Au4ZnGe in Fddd / DFT-PBEsol / unit-cell edge length a 6.265 Å / lattice parameter b 9.049 Å / unit cell dimension c 14.69 Å
CaO, scandium replacing calcium (ScCa), substitution level 1/16 / DFT-r2SCAN / unit-cell edge length a 4.767 Å / average distance from the dopant site to its 6 nearest neighbors 2.241 Å / volumetric strain based on volume per atom -1.715 %
SnZn$_3$Y$_4$ in #166 / DFT-PBEsol / unit-cell edge length a 5.038 Å / unit cell dimension c 24.90 Å
AgFeI4 in I-4 / DFT-PBEsol (remark: not the ground state) / unit-cell edge length a 6.163 Å / unit cell dimension c 11.60 Å
Ge$_7$S$_3$SeTe$_3$ in #1, aluminum replacing germanium (AlGe) (next to 1 S and 2 Se), substitution level 1/14 / DFT-PBEsol / unit-cell edge length a 3.954 Å / lattice parameter b 4.183 Å / unit cell dimension c 19.72 Å / average distance from the dopant site to its 3 nearest neighbors 2.414 Å / volumetric strain based on volume per atom -0.078 %
Hf$_3$Si$_2$ in #127, lithium replacing silicon (LiSi), substitution level 1/12 / DFT-r2SCAN / unit-cell edge length a 7.039 Å / unit cell dimension c 3.621 Å / average distance from the dopant site to its 9 nearest neighbors 2.770 Å / volumetric strain based on volume per atom 0.313 %
CuCaAs in #109 / DFT-r2SCAN / unit-cell edge length a 4.110 Å / unit cell dimension c 14.30 Å
Cu$_3$Nb$_4$ in #65 / DFT-r2SCAN / unit-cell edge length a 4.947 Å / lattice parameter b 8.560 Å / unit cell dimension c 5.024 Å
CaCl2-type PtO$_2$ / DFT-r2SCAN / unit-cell edge length a 4.512 Å / lattice parameter b 4.547 Å / unit cell dimension c 3.157 Å [measured: a = 4.484, b = 4.539, c = 3.136 Å (experimental value quoted from Range et al. 1987, on the paper's own axes)]
Sn2In3AuS8 in R3m / DFT-r2SCAN / unit-cell edge length a 7.954 Å / unit cell dimension c 18.12 Å
MgGa5 in C2/m / DFT-PBEsol / unit-cell edge length a 9.662 Å / lattice parameter b 4.011 Å / unit cell dimension c 5.866 Å / density 5.785 g/cm^3 / average nearest-neighbor distance ⟨d$_{NN}$⟩ 2.856 Å / β angle of the conventional unit cell 109.6 deg
Al$_3$GaSc$_2$N$_6$ in #156 / DFT-PBEsol / unit-cell edge length a 2.997 Å / unit cell dimension c 14.56 Å